Calculated properties

Q: What does PET-OMat-S (machine-learned potential) give for AlB<sub>4</sub>Fe<sub>3</sub> in Pmmm?
A: The energy of formation is -0.3 eV/atom.

Task: estimate the r²SCAN+rVV10 result for C<sub>26</sub>H<sub>10</sub>F<sub>4</sub>S<sub>4</sub> in P2<sub>1</sub>/c (at 0.5 GPa).
Answer: hole mass (harmonic mean over directions) 4.502 m_e

Q: What does r2SCAN meta-GGA give for Al<sub>2</sub>Cd<sub>3</sub>Sr in P6/mmm (on the lattice of SrAg3Al2)?
A: The elastic constant C33 is 176.8 GPa, the elastic constant C44 is 41.15 GPa, the Poisson's ratio (Hill average) is 0.293, the longitudinal speed of sound in a polycrystal is 4.765 km/s, the transverse speed of sound in a polycrystal is 2.579 km/s and the elastic Debye temperature is 312.3 K.

Measurements on CdS (P63mc) find a band gap of 2.5 eV.
Q: What does WC give for cadmium monosulfide in P3m1?
A: The theoretical smallest direct gap is 0.987 eV.

Task: estimate the rev-vdW-DF2 result for Mo<sub>3</sub>NbSe<sub>6</sub>Te<sub>2</sub> in P3m1 (at 2 GPa).
Answer: volume 21 Å³/atom

Task: estimate the r2SCAN meta-GGA result for Al<sub>4</sub>As<sub>3</sub>N in Pm-3m (on the lattice of Ga4As3N) (remark: doubtful).
Answer: density of states within about 0.2 eV of the Fermi level 0.354 states/eV per atom

Q: What does DFT (PBEsol) give for LaY3Hf4O14 in R-3m (-0.5% biaxial strain in the (0001) plane) (remark: doubtful)?
A: The hole mass (harmonic mean over directions) is 0.753 m_e.

Task: estimate the DFT (PBEsol) result for epsilon-Ti2N in P42/mnm.
Answer: density of states within about 0.2 eV of the Fermi level 0.476 states/eV per atom